First-principles data

| crystal | space group | case | method | remark | result | lab value |
|---|---|---|---|---|---|---|
| tetragonal Co2HfSi2 (cobalt hafnium silicide) | I4/mmm | - | MACE-MPA-0 (machine-learned potential) | - | volume per atom 13.5 Å3/atom | - |
| rhombohedral Hf2Zr3Al intermetallic | R32 | substitutional Ta impurity at the Hf site, 1 in 8 | DFT (PBEsol) | - | cell parameter a 5.411 angstrom; unit-cell parameter c 14.80 angstrom; avg. dopant–NN distance (12 neighbors) 3.077 angstrom; relative change in volume per atom -0.918 % | - |
| cubic HgReO3 (mercury rhenium oxide) | Pm-3m | - | r2SCAN meta-GGA | - | volume per atom 12.0 Å3/atom | - |
| CoRuAl2 | P4/mmm | - | DFT (PBEsol) | - | computed E_gap 0.00 eV | - |
| trigonal Ge2Si | P3m1 | substitutional Ga impurity at the Si site (site 1 of 2), under +4.5% of biaxial strain in the (0001) plane ({111} on the underlying cubic axes), 1 in 8 | PW91 | doubtful: it includes the strain energy of another functional's geometry | energy of substitution 0.10 eV | - |
| bcc niobium metal | - | (110) face, 6.9 Å film | PET-OMAD-S (machine-learned potential) | - | surface formation energy 2.12 J m⁻² | Nb (Im-3m): mean surface energy = 2.1 J/m² (high temperature, printed temperature unit doubtful) |
| trigonal ordered CdSe0.5Te0.5 | P3m1 | substitutional P impurity at the Te site, 1 in 9 | DFT (PBE) | - | cell parameter a 4.490 angstrom; unit-cell parameter c 7.422 angstrom; avg. dopant–NN distance (4 neighbors) 2.527 angstrom; relative change in volume per atom -2.066 % | - |
| monoclinic GaAl5 intermetallic | C2/m | (100) face, 6.0 Å film | PBE+rVV10L | doubtful: it includes the strain energy of another functional's geometry | surface formation energy 1.10 J m⁻² | - |
| rock-salt ZnO | Fm-3m | - | PET-OMat-S (machine-learned potential) | - | volume per atom 10.2 Å3/atom | ZnO (P63mc): volume = 11.80 Å³/atom (diffraction) |
| tetragonal potassium tetrabromoplatinate | P4/mmm | under +2.4% of biaxial strain in the (001) plane (on the ordered crystal's own axes) | MS2 | - | computed width of the largest electronic gap close to E_F 1.714 eV; computed gap between the highest occupied and lowest unoccupied levels 1.714 eV | - |
| Pb6SSe2Te3 | C2/m | (010) surface, 19.9 Å film | DFT (PBE) | - | conduction band minimum below the vacuum level 4.17 eV | - |
| monoclinic ZrSnS4 (zirconium tin sulfide) | P2/m | sheet, 2 layers | DFT-LDA | doubtful: the gap is so narrow that the bands may be crossed or inverted | computed minimum direct energy gap 0.738 eV | - |
| trigonal TaWSSe3 | P3m1 | neutral antisite Ta on the W sublattice, 24-atom cell | PBE+D3(BJ) | - | average outward displacement of the defect's nearest neighbors 0.025 angstrom; max. displacement of host atoms 0.035 angstrom | - |
| trigonal GaBAs2 | P3m1 | (11-20) face, 9.3 Å film | DFT (PBE) | - | surface formation energy 0.22 J m⁻² | - |
| trigonal K3NaTeSeO6 | P3 | - | WC | - | computed E_gap 3.89 eV | - |
| tetragonal Sr2TiSnO6 (strontium titanium tin oxide) | I4/m | (100) face, 8.3 Å film | DFT-LDA | - | computed E_gap 2.43 eV | - |